First-principles data

Experimentally, MoO2 (monoclinic distorted rutile, P21/c) has a work function of 5.15 eV (VLEED). With DFT-PBE, we obtain for the (100) surface of tetragonal MoO$_{2}$ (11.7 Å slab) a work function of 4.69 eV. With DFT-PBEsol, we obtain for a thin (100)-oriented layer of Lu$_{2}$Pd$_{2}$In (≈8-Å-thick layer with the outermost Lu substituted by Sc, indices in the ordered crystal's lattice basis) a work function of 3.40 eV. With DFT-r2SCAN, we obtain for the (10-10) surface of C14 TaCo2 (P63/mmc) (12.2 Å film) a work function of 4.31 eV. Calculations on the (100) surface of orthorhombic Pd$_{2}$GeSi (Pmn2$_{1}$) (7.0 Å slab) with DFT-PBEsol yield a work function of 4.60 eV. With DFT (LDA), we obtain for a thin (100)-oriented layer of TiSi$_{2}$ (~7 Å thick, outermost Ti replaced by Ta) a work function of 4.40 eV. Calculations on a 2D sheet of orthorhombic NiNb$_{2}$S$_{5}$ (Cmcm) (number of layers: 1) with PBE+D3(BJ) yield a work function of 5.58 eV. With DFT (LDA), we obtain for the (100) surface of orthorhombic CoNiSi$_{2}$ (Pmn2$_{1}$) (6.3 Å slab) a work function of 4.80 eV. With DFT-r2SCAN, we obtain for the (100) surface of tetragonal VCoB$_{2}$ (I-4m2) (4.4 Å slab) a work function of 4.61 eV. With vdW-DF-C09, we obtain for the (110) surface of LuAuSn (F-43m) (9.4 Å film) a work function of 3.71 eV. Calculations on the (100) surface of B19 TiPd (Pmma) (11.5 Å film) with optB86b-vdW yield a work function of 4.34 eV. Calculations on the (11-20) surface of Fe2SeTe (P-6m2) (4.0 Å film) with DFT (LDA) yield a work function of 5.12 eV. With DFT-PBEsol, we obtain for a thin (110)-oriented layer of Au$_{3}$CuIn$_{2}$ (~8 Å thick, outermost In replaced by Ga) a work function of 4.76 eV. With DFT-PBE, we obtain for a 2D sheet of C a work function of 4.24 eV. With PW91, we obtain for a thin (110)-oriented layer of Mo (slab thickness of about 9 Å) a work function of 4.82 eV. Calculations on the (100) surface of monoclinic Sc$_{4}$InN$_{5}$ (C2/m) (18.4 Å slab) with DFT-PBE yield a work function of 3.03 eV. Calculations on the (10-10) surface of L11 CoPt (R-3m) (4.7 Å film) with DFT-PBE yield a work function of 5.06 eV. With DFT (LDA), we obtain for a thin (10-10)-oriented layer of PdTe$_{2}$ (~10 Å thick, outermost Te replaced by Se) a work function of 5.48 eV. Experiment gives Al (Fm-3m) a work function of 4.28 eV (clean metal electrode). Calculations on the (10-10) surface of dhcp Al (4.9 Å slab) with PBE+D3(BJ) yield a work function of 4.06 eV. With DFT-PBEsol, we obtain for the (10-10) surface of hexagonal ZrReSi (P-62m) (6.0 Å slab) a work function of 4.04 eV. In the lab, HfC (Fm-3m) shows a work function of 4.63 eV. With DFT-PBE, we obtain for the (110) surface of rock-salt HfC (6.5 Å slab) a work function of 3.21 eV. In experiments on Cs (bcc, Im-3m), the work function is 2.18 eV (single crystal, (110) face). Calculations on the (110) surface of fcc Cs (13.4 Å slab) with DFT-PBEsol yield a work function of 2.04 eV. Calculations on the (110) surface of tetragonal NbBi (I4$_{1}$md) (8.2 Å slab) with WC yield a work function of 4.00 eV. Calculations on a 2D sheet of rhombohedral TaSTe (R3m) (layer count 2) with r2SCAN+rVV10 (remark: doubtful) yield a work function of 5.01 eV. Calculations on the (110) surface of tetragonal TiWRu$_{2}$ (P4/mmm) (6.3 Å slab) with DFT-PBE yield a work function of 4.55 eV.